DFT results

Formula  Space group  System  Functional  Remark  Mean electron mass [m_e]  lab value
LuInGa2O6  P-3m1  -  DFT-PBEsol  -  0.28  -
HfBr2  -  atomically thin sheet  DFT-r2SCAN  doubtful  0.43  -
MoSnNa2O6  R-3  -  SCAN  -  0.96  -
ZnMgGe2O6  R3  under uniaxial strain of -1.2% in the [11-20] direction  DFT (LDA)  -  0.28  -
Ga3PAs2  P3m1  at a pressure of 4 GPa  DFT-PBE  -  0.17  -
GaY2N3  P3m1  using the In2GaN3 cell parameters  AM05  -  0.32  -
Hf2CaSrO6  P4/mmm  using the SrCaTi2O6 cell parameters  PBE+U  -  0.45  -
Ga2AlPAs2  P3m1  +1.5% biaxial strain in the (11-20) plane  AM05  -  0.06  -
HgBe3S2Te2  R3m  -  vdW-DF-cx  -  0.21  -
cubic perovskite TiCaO3  -  -  DFT-r2SCAN  -  0.60  -
Ti2PbSrO6  Pmm2  at a pressure of 16 GPa  mBJ  -  0.81  -
W2Mo2S7Se  Cm  -2.4% biaxial strain in the (100) plane  PBE+D3(BJ)  doubtful  0.46  -
AlGaN2  P3m1  -  DFT-PBE  -  0.23  -
Ti2CaBaO6  P4mm  using the BaSrTi2O6 cell parameters  WC  -  0.66  -
PbGeSi14  P-4m2  -  rSCAN  doubtful: the gap is so narrow that the bands may be inverted  0.20  -
Zr3Si3N8  R3  -  DFT-PBE  -  0.97  -
Cu2O  Pn-3m  +2.4% biaxial strain in the (001) plane, other dimensions held  DFT-PBEsol  -  0.92  unstrained Cu2O (cuprite, Pn-3m): electron mass = 0.99 m_e
SnSrLi2S4  I-42m  at a pressure of 2 GPa  optB88-vdW  -  0.73  -
GaBN2  P-4m2  -  TASK  -  0.43  -
ZnSe  R3m  under biaxial strain of +1.5% in the (0001) plane, other dimensions fixed  PBE+D4  -  0.09  unstrained ZnSe (F-43m): electron mass = 0.13 m_e
MoLaCsO5  P4/nmm  at a pressure of 3 GPa  DFT-PBE  doubtful  6.67  -
SiPCl  P1  +1.6% uniaxial deformation along [001], cell otherwise fixed  PBE+D3(BJ)  doubtful: it relaxed to a cell whose proportions differ from the given one's by over 8%  0.85  -
ScLuSi2O7  C2  at a pressure of 8 GPa  TPSS  doubtful  2.11  -
InAl3N4  P3m1  at 2 GPa  PBE+D4  -  0.27  -